Computed values

We ran r²SCAN on CrCoCuIn (P4/nmm) and found that its D(E) averaged from about 0.2 eV below to about 0.2 eV above E$_F$ is 0.593 states/eV per atom, its spin polarisation near the Fermi level is 41.57 % and its largest local spin magnetic moment μ$_{spin}$ is 3.055 Bohr magnetons.

We ran OFR2 on V$_4$Mo$_3$ (I4/mmm) and found that its D(E) averaged from about 0.2 eV below to about 0.2 eV above E$_F$ is 1.021 states/eV per atom.

When CeSi$_2$ (I4$_1$/amd) (on the lattice of PuSi2) is calculated with HISS, the D(E) averaged from about 0.2 eV below to about 0.2 eV above E$_F$ is 0.802 states/eV per atom.

Experiment gives Co (cubic close-packed (fcc), nanocrystalline, Fm-3m) an ordered moment of 1.8 μB (film, 21.6 nm, for Co, 300 K, SQUID magnetometry). We ran HISS on β-Co (-3% uniaxial strain along [001], other dimensions held) and found that its D(E) averaged from about 0.2 eV below to about 0.2 eV above E$_F$ is 0.410 states/eV per atom, its spin polarisation near the Fermi level is -56.88 % and its largest local spin magnetic moment μ$_{spin}$ is 1.934 Bohr magnetons.

We ran GGA-PBEsol on Fe$_2$Co$_3$Ni$_2$ (R3m) and found that its D(E) averaged from about 0.2 eV below to about 0.2 eV above E$_F$ is 1.222 states/eV per atom, its spin polarisation near the Fermi level is -57.33 % and its largest local spin magnetic moment μ$_{spin}$ is 2.422 Bohr magnetons.

We ran mBEEF on MgCd$_8$ (I4/mmm) and found that its D(E) averaged from about 0.2 eV below to about 0.2 eV above E$_F$ is 0.344 states/eV per atom.

When TaNb$_6$ (I4/mmm) (+1.6% biaxial strain in the (001) plane) is calculated with HSE (remark: doubtful: the k-mesh, or the interpolation on it, may be too coarse), the D(E) averaged from about 0.2 eV below to about 0.2 eV above E$_F$ is 1.178 states/eV per atom.

When ScNiCuAl (P-3m1) is calculated with GGA-PBEsol, the D(E) averaged from about 0.2 eV below to about 0.2 eV above E$_F$ is 0.615 states/eV per atom, the shear modulus (VRH average) is 57.70 GPa, the aggregate Young's modulus Y (VRH) is 149.7 GPa, the C$_{11}$ is 221.1 GPa, the C$_{12}$ is 88.77 GPa and the C$_{13}$ is 76.48 GPa.

We ran MS-B86bl on W$_3$Ag$_2$Ni (P4/mmm) (on the lattice of W3Ir2Ni) and found that its D(E) averaged from about 0.2 eV below to about 0.2 eV above E$_F$ is 0.946 states/eV per atom.

We ran WC on Ti$_6$RhCu (I4/mmm) and found that its D(E) averaged from about 0.2 eV below to about 0.2 eV above E$_F$ is 0.992 states/eV per atom.

When TiPt2Al (P4/mmm) (-1% biaxial strain in the (001) plane) is calculated with SCAN, the D(E) averaged from about 0.2 eV below to about 0.2 eV above E$_F$ is 0.509 states/eV per atom, the Fermi-surface average of v$_F$ is 4.345 10⁵ m/s, the strain energy per atom is 1.187 meV/atom and the direction-averaged in-plane stress σ$_{ip}$ (positive for tension) is -1.882 GPa.

When Co2AgNi5 (P2) (+1.5% biaxial strain in the (001) plane) is calculated with GGA-PBEsol, the D(E) averaged from about 0.2 eV below to about 0.2 eV above E$_F$ is 1.289 states/eV per atom, the spin polarisation near the Fermi level is -74.03 %, the largest local spin magnetic moment μ$_{spin}$ is 1.728 Bohr magnetons, the strain energy per atom is 5.969 meV/atom and the direction-averaged in-plane stress σ$_{ip}$ (positive for tension) is 5.679 GPa.